DFT results

When CaAgSn2 in P4/nmm, No. 129 is calculated with PET-MAD-S 1.6 (machine-learned potential), the elastic constant C44 is 5.13 GPa, the Poisson's ratio (Hill average) is 0.381, the longitudinal speed of sound in a polycrystal is 3.023 km/s, the transverse speed of sound in a polycrystal is 1.324 km/s and the elastic Debye temperature is 152.4 K.
We ran hybrid DFT (HSE06) on La4RhAg3 in Pmm2, No. 25 (-1.5% (100) biaxial strain) and found that its theoretical band gap is 0.00 eV.
When Sr2ZrTaO6 in Fm-3m, No. 225 (uniaxial [110] strain of -1%) is calculated with hybrid DFT (HSE06), the density of states within about 0.2 eV of the Fermi level is 0.176 states/eV per atom.
When Rh5TlAl4 in P4/mmm, No. 123 is calculated with BEEF-vdW, the density of states within about 0.2 eV of the Fermi level is 0.270 states/eV per atom.
We ran hybrid DFT (HSE06) on Y4PAsSb2 in P2/m, No. 10 (cell parameters taken from Sc4PAsSb2) and found that its theoretical band gap is 0.00 eV.
We ran DFT (r2SCAN) on SnO2 in I-42d, No. 122 and found that its elastic constant C33 is 13.74 GPa, its elastic constant C44 is 4.50 GPa, its Poisson's ratio (Hill average) is 0.309, its longitudinal speed of sound in a polycrystal is 2.378 km/s, its transverse speed of sound in a polycrystal is 1.251 km/s and its elastic Debye temperature is 147.8 K. Measurements on SnO2 (P42/mnm) find a Poisson's ratio of 0.29 (298 K), a transverse speed of sound of 3.81 km/s and a Debye temperature of 555 K (single crystal, from elastic constants, from ultrasonic elastic constants). Measurements on SnO2 (cassiterite, P42/mnm) find a longitudinal speed of sound of 6.95 km/s (mean value for mineral).
We ran DFT (LDA) on HgMgSe2 in Pmmn and found that its density of states within about 0.2 eV of the Fermi level is 0.200 states/eV per atom.
When WMo2CrC4 in Amm2 is calculated with DFT-PBEsol, the volume is 9.7 Å³ per atom.
When La2Cu2PbSn in P-6m2, No. 187 is calculated with DFT (LDA), the density of states within about 0.2 eV of the Fermi level is 0.306 states/eV per atom.
We ran SevenNet-l3i5 (machine-learned potential) on Co6Al in R-3, No. 148 (pressurized to 1.5 GPa) and found that its volume is 11.3 Å³ per atom.
When Cu4AgAl5 in P4/mmm, No. 123 (uniaxial [110] strain of -2.4%) is calculated with HSEsol (remark: doubtful: it relaxed to a cell whose proportions differ from the given one's by over 8%), the density of states within about 0.2 eV of the Fermi level is 0.244 states/eV per atom, the energy relative to the unstrained cell is 2.929 meV/atom and the uniaxial stress, positive in tension is -2.911 GPa.
We ran hybrid DFT (HSE06) on La4Ni6Au2SiGe7 in I-42m (-1% biaxial strain in the (001) plane) and found that its density of states within about 0.4 eV of the Fermi level is 0.386 states/eV per atom, its energy relative to the unstrained cell is 1.896 meV/atom and its mean in-plane stress, positive in tension is -1.761 GPa.
When Na3P in Pm-3m, No. 221 is calculated with HISS, the volume is 41.1 Å³ per atom. When Na3P (P63/mmc) is measured, the volume is 23.32 Å³/atom (165 K, diffraction).
We ran hybrid DFT (HSE06) on M-Nb2O5 (uniaxial [110] strain of -1%) and found that its electron effective mass is 0.51 electron masses. When Nb2O5 (α) is measured, the electron mass is 4 m_e (oxygen-deficient, n-type, Seebeck effect).
When Na5CoSeO2 in P4/mmm, No. 123 is calculated with MS-PBEl, the largest spin moment on one atom is 1.793 μB.
We ran DFT (r2SCAN) on Ca2Au5Al2 in P4/mmm, No. 123 ((100) plane strained biaxially by +1%, remaining dimensions unchanged) (remark: doubtful) and found that its density of states within about 0.2 eV of the Fermi level is 0.424 states/eV per atom.
When MoWCoNi2Si4 in P1, No. 1 is calculated with r²SCAN+rVV10, the density of states within about 0.4 eV of the Fermi level is 0.461 states/eV per atom.
We ran DFT-PBEsol on Pd5Si2 in C2/c, No. 15 (pressurized to 8 GPa) and found that its theoretical band gap is 0.00 eV.
We ran DFT (LDA) on CdGePAs in Pc, No. 7 (remark: doubtful: it includes the strain energy of another functional's geometry) and found that its energy relative to the Cc order is 2.084 meV/atom.
When HgIn4P4S in R3m is calculated with EV93, the hole mass (harmonic mean over directions) is 0.221 m_e.
We ran AM05 on Ba4Mg3Al in P4/mmm and found that its volume is 37.9 Å³ per atom.
We ran DFT-PBEsol on CaLi2SiTe4 in I-42m and found that its bulk modulus is 29 GPa.
When MnCo15 in Pm-3m, No. 221 is calculated with DFT (r2SCAN), the volume is 11.1 Å³ per atom.
We ran DFT (LDA) on PbInAsSe in R3m, No. 160 (remark: doubtful: the gap is so narrow that the bands may be inverted) and found that its electron effective mass is 0.08 electron masses.
When Mg2Ge in Pnma, No. 62 (+0.8% (001) biaxial strain) is calculated with DFT-PBEsol, the density of states within about 0.4 eV of the Fermi level is 0.218 states/eV per atom, the energy relative to the unstrained cell is 0.844 meV/atom and the mean in-plane stress, positive in tension is 0.868 GPa.
When YCl3 in Pmmn, No. 59 is calculated with DSH, the theoretical band gap is 6.74 eV.
When CoCuAgAl3 in I4/mmm, No. 139 is calculated with DFT-PBEsol, the bulk modulus is 139 GPa.
When Ti2Zr2O in P4/mmm, No. 123 (+0.8% (110) biaxial strain) is calculated with WC, the density of states within about 0.2 eV of the Fermi level is 1.107 states/eV per atom.
When TaB in Pnma, No. 62 is calculated with MS-B86bl, the volume is 11.2 Å³ per atom. In experiments on TaB (Cmcm), the volume is 11.21 Å³/atom (diffraction).
When NaBaHgSb in F-43m, No. 216 is calculated with hybrid DFT (HSE06), the theoretical smallest direct gap is 1.343 eV, the shear modulus (Hill average) is 10.70 GPa, the Young's modulus (Hill average) is 28.27 GPa, the elastic constant C11 is 47.46 GPa, the elastic constant C12 is 15.59 GPa and the elastic constant C44 is 8.16 GPa.
We ran MS-PBEl on Mn4Fe7RhSi4 in P-43m, No. 215 and found that its magnetic moment is 0.81 μB per atom.
When SnGe2C4Si in Aem2 is calculated with HSEsol (remark: doubtful: it includes the strain energy of another functional's geometry), the energy relative to the I-4 order is 6.041 meV/atom.